Simulation summary

1. half-Heusler TiPtSn, neutral antisite titanium on the platinum sublattice, 24-atom cell, chemical potentials of the pure elements: MS2 (remark: doubtful: it includes the strain energy of another functional's geometry) defect formation energy 4.36 eV
2. nonacobalt octasulfide [I4/mmm], substitutional phosphorus impurity at the sulfur site (5-fold site), on 1 of 16 sublattice sites: LDA (remark: doubtful: it includes the strain energy of another functional's geometry) substitution energy 0.39 eV
3. (11-20) MoSi₃C₄ surface [P3m1], slab thickness = 7.8 Å: WC (remark: doubtful: it includes the strain energy of another functional's geometry) surface energy 2.60 J/m2
4. Nb₂CN [Imm2], neutral antisite nitrogen on the carbon sublattice, 32 atoms/cell: PBEsol density of states within about 0.4 eV of the Fermi level 0.465 states/eV per atom
5. ordered Sn₀.₅Ge₀.₅Se [Pmc2₁], 2D form, 2L: SCAN mean electron mass 0.36 m_e
6. RuCuAl₄ [R-3m]: r2SCAN energy of formation -0.29 eV/atom
7. GaAl₅N₆ [P31m], neutral nitrogen-site vacancy (site 1 of 3), 36 atoms/cell: r2SCAN net spin moment of the cell 0.998 μB, largest spin moment on one atom 0.205 μB
8. InGaO₃ [P6₃/mmc], neutral fluorine interstitial defect, 30-atom cell, chemical potentials of the pure elements: LDA (remark: doubtful: it includes the strain energy of another functional's geometry) defect formation energy -0.34 eV
9. Ti₃NbLi₄ [Im-3m]: PBEsol density of states within about 0.4 eV of the Fermi level 0.979 states/eV per atom, spin polarisation near the Fermi level -2.94 %, shear modulus (Hill average) 22.20 GPa, Young's modulus (Hill average) 59.98 GPa, highest zone-centre vibration of the computed cell 459.7 cm⁻¹, largest spin moment on one atom 0.154 μB
10. Mg₂Be₄PN₃ [Cm]: PBE (remark: doubtful: it includes the strain energy of another functional's geometry) energy of formation -0.78 eV/atom
11. BiSb₃Te₆ [Pm], 2D form, 1L nanosheet: PBE+D3(BJ) calculated band gap 0.80 eV; vs observed: bulk BiSb3Te6 (alloy, R-3m): band gap = 0.17 eV (FTIR absorption edge)
12. Sc₂Sb₂Se₂STe₃, 2D form: PBEsol (remark: doubtful) electron affinity 4.69 eV